Simulation summary

Formula  Symmetry  System  Theory  Remark  Result  observed
HfZr2O6  Cm  -  GGA-PBEsol  -  atomic volume 13 Å^3/atom  -
HfPt₂Cu  #139  -  GGA-PBEsol  -  directionally averaged resistivity–mean free path product 13.08 10⁻¹⁶ Ω m²; in-plane ρ0 × λ (⊥ c) 17.90 10⁻¹⁶ Ω m²; c-axis resistivity–mean free path product 8.499 10⁻¹⁶ Ω m²; Poisson's ratio (Voigt–Reuss–Hill average) 0.327; polycrystalline longitudinal sound velocity 4.431 km/s; polycrystalline shear wave velocity 2.246 km/s  -
cubic silicon nitride  -  -  GGA-PBEsol  -  lowest optical phonon frequency at Γ (imaginary shown as negative) 309.1 cm⁻¹  -
NbVF6  I4/mmm  -  DFT-LDA  -  N(E) within ~0.4 eV of EF 0.560 states/eV per atom; maximum local spin moment 2.205 Bohr magnetons  -
AgHg₂InSe₂S₂  #8  -  optB88-vdW  -  enthalpy of formation -0.3 eV/atom  -
TaCr7  I4/mmm  -  HSE03  -  atomic volume 12 Å^3/atom  -
Ti₈Hg  #139  -  r2SCAN meta-GGA  -  atomic volume 18 Å^3/atom  -
SrZnSi  #194  -  HISS  without LO-TO splitting  maximum zone-center phonon frequency (no LO-TO splitting) 302 cm⁻¹  -
monoclinic cobalt diarsenide  -  +0.5% uniaxial deformation along [010]  r2SCAN meta-GGA  -  atomic volume 15 Å^3/atom  unstrained CoAs2 (P21/c): volume = 15.42 Å³/atom (diffraction)
Al₄AsP₃  #25  -  GGA-PBEsol  -  arithmetic mean of the Voigt and Reuss shear moduli 44.17 GPa; VRH-averaged elastic modulus E 112.6 GPa; Poisson's ratio (Voigt–Reuss–Hill average) 0.274; theoretical Vickers hardness (Hv, empirical model) 6.669 GPa; polycrystalline longitudinal sound velocity 7.222 km/s  -
ScCoH₆  #166  -  TPSS  -  harmonic mean of the directional hole effective masses 0.203 m_e  -
ScMnFe₃Co  #160  -  GGA-PBEsol  -  net magnetization 1.7 μB/atom  -
BeMn3Se4  R3m  -  DFT-LDA  not the ground state  net magnetization 1.8 μB/atom  -
Al4Si4As3P  Cm  -  r2SCAN meta-GGA  -  calculated density 3.040 g/cc; average nearest-neighbor distance 2.388 Å; lattice parameter along the a axis 20.58 Å; lattice parameter b 3.933 Å; c-axis length 6.806 Å; conventional unit cell angle β 109.3 deg  -
CsKO₂Cl  #8  -  GGA-PBEsol  -  highest phonon frequency at q = 0 for the cell used in the calculation 1185 cm⁻¹  -
Li₂H₆S₃O  #8  -  rVV10  doubtful  harmonic mean of the directional hole effective masses 2.167 m_e  -
cubic CsYbCl₃  -  ε = +2.4% along [110], all other strain components zero  r2SCAN meta-GGA  doubtful  ε∞ (isotropic average) 3.038; long-wavelength index of refraction (isotropic average) 1.743  -
Ag₂HgSnS₂Se₂  #42  (001)-plane biaxial strain: +1.2%  r2SCAN meta-GGA  -  atomic volume 27 Å^3/atom  -
MgZn₂Se₃  #36  keeping the MgZn₂S₃ lattice  r2SCAN meta-GGA  without LO-TO splitting  maximum zone-center phonon frequency (no LO-TO splitting) 361 cm⁻¹  -
TaZnAl₂  #119  -  r2SCAN meta-GGA  without LO-TO splitting  maximum zone-center phonon frequency (no LO-TO splitting) 373 cm⁻¹  -
Cs3TeF  Pm-3m  -  r2SCAN meta-GGA  -  lowest optical phonon frequency at Γ (imaginary shown as negative) 34.53 cm⁻¹  -
fluorine  #14  -  HSE06+D3(BJ)  without LO-TO splitting  maximum zone-center phonon frequency (no LO-TO splitting) 1099 cm⁻¹  -
Zn₅SeTe₄  #44  -  r2SCAN meta-GGA  -  calculated density 5.567 g/cc; average nearest-neighbor distance 2.573 Å; lattice parameter along the a axis 4.266 Å; lattice parameter b 21.32 Å; c-axis length 6.011 Å; average Zn-site bond length (4 nearest neighbors) 2.610 Å  -
Sr₄AsP  #63  -  r2SCAN meta-GGA  without LO-TO splitting  maximum zone-center phonon frequency (no LO-TO splitting) 220 cm⁻¹  -
RbPbTlBr₆  #149  (112̄0)-plane biaxial strain: +1.5%  DD-r2SCANH  -  theoretical band gap Eg 3.4 eV  -
Ti₄WNi₃  #123  -  GGA-PBEsol  -  N(E) within ~0.2 eV of EF 1.228 states/eV per atom; arithmetic mean of the Voigt and Reuss shear moduli 53.30 GPa; VRH-averaged elastic modulus E 145.3 GPa; C11 240.9 GPa; C12 162.8 GPa; C13 141.6 GPa  -
Ga₄AlN₄Sb  #44  -  PET-MAD-S 1.6 (machine-learned potential)  -  arithmetic mean of the Voigt and Reuss shear moduli 80.46 GPa; VRH-averaged elastic modulus E 202.9 GPa; highest phonon frequency at q = 0 for the cell used in the calculation 667.1 cm⁻¹; Poisson's ratio (Voigt–Reuss–Hill average) 0.261; polycrystalline longitudinal sound velocity 6.450 km/s; polycrystalline shear wave velocity 3.669 km/s  -
Mg₃ZnO₄  #215  -  rigid-ion Morse (force field)  -  atomic volume 12 Å^3/atom  -
Nb3Au  Pm-3n  +3% biaxial strain in the (111) plane, other dimensions held  GGA-PBEsol  -  theoretical band gap Eg 0.0 eV  unstrained Nb3Au (Pm-3n): band gap = 0 eV (a metal, no gap)
NbTi₂RuN₄  #156  -  HSE06 hybrid DFT  -  N(E) within ~0.2 eV of EF 0.364 states/eV per atom  -
VFe₄Pd  #216  -  OFR2  doubtful  atomic volume 12 Å^3/atom  -
calcium metavanadate  #12  +0.5% uniaxial deformation along [001]  vdW-DF2  -  ΔE vs. the undeformed cell -0.036 meV per atom; stress along the uniaxial loading direction (positive for tension) 0.303 GPa  -